Computed values

Q: What does GGA-PBEsol give for intermetallic SrLiSn (space group P-6m2)?
A: The density of electronic states g(E) within roughly 0.2 eV on either side of the Fermi level is 0.250 states/eV per atom.

Q: What does r²SCAN give for the hafnium titanium oxide Hf2TiO (space group Cc) (on the lattice of Hf2ZrO)?
A: The Debye temperature (elastic) is 308.6 K.

Q: What does GW (G0W0@PBEsol) give for cubic barium titanium oxide (space group Pm-3m)?
A: The calculated minimum direct band gap is 3.261 eV.
In the lab, it shows a band gap of 3.41 eV (thermal gap from high-temperature equilibrium conductivity (above 600 C), conductivity minimum vs PO2).

Q: What does GW (G0W0@PBE) give for NaNCO (space group R3m) (+1.2% biaxial strain in the (0001) plane)?
A: The calculated minimum direct band gap is 7.831 eV.

Task: estimate the MGGAC result for C10H12P2O4 (space group P-1) (remark: doubtful).
Answer: mh* (harmonic average over directions) 2.622 m₀

Task: estimate the r2SCAN+D3(BJ) result for C4H8N2O4 (space group C2/m).
Answer: volume 9 Å³ per atom
Experimentally, it has a volume of 9.35 Å³/atom (diffraction).

Q: What does MACE-MPA-0 (machine-learned potential) give for H4SnNBr3 (space group R3)?
A: The B0 is 11 GPa.

Task: estimate the r²SCAN result for intermetallic PuTl3 (space group Pm-3m).
Answer: density of electronic states g(E) within roughly 0.4 eV on either side of the Fermi level 1.532 states/eV per atom and maximum local spin moment 5.612 μ_B

Task: estimate the r²SCAN result for intermetallic Ta6WMo5 (space group Immm).
Answer: density of electronic states g(E) within roughly 0.4 eV on either side of the Fermi level 0.747 states/eV per atom, isotropic shear modulus μ (Hill approximation) 74.59 GPa, VRH-averaged elastic modulus E 203.0 GPa, VRH Poisson's ratio 0.361, speed of sound (longitudinal, polycrystalline) 4.858 km s⁻¹ and transverse wave speed cT in a polycrystalline solid 2.266 km s⁻¹

Q: What does r²SCAN give for P4SiSe8 (space group F-43m) (on the lattice of V4SiSe8)?
A: The mean nearest-neighbour (NN) spacing is 2.338 Å and the ⟨dNN⟩ (P site, 9-fold coordination) is 2.771 Å.

Q: What does r²SCAN give for GeTiO3 (space group P4mm) (at 8 GPa)?
A: The mh* (harmonic average over directions) is 0.567 m₀.

Q: What does HSE give for silicon-II?
A: The density of electronic states g(E) within roughly 0.4 eV on either side of the Fermi level is 0.293 states/eV per atom and the ΔE (vs. P6/mmm phase) is -26.22 meV per atom.

Task: estimate the DFT-LDA result for intermetallic Ir3Sn4 (space group C2/m) (-2.4% uniaxial strain along [100]).
Answer: density of electronic states g(E) within roughly 0.2 eV on either side of the Fermi level 0.550 states/eV per atom

Q: What does HSE give for the lead cadmium sulfide PbCd3S4 (space group Cm)?
A: The relative energy E_rel (reference: Pm ordering) is 0.967 meV per atom.

Task: estimate the GGA-PBEsol result for intermetallic Ni6ZnSn (space group P-6m2).
Answer: volume 12 Å³ per atom

Q: What does GGA-PBEsol give for TlAg2AuS2 (space group C2/c)?
A: The volume is 24 Å³ per atom.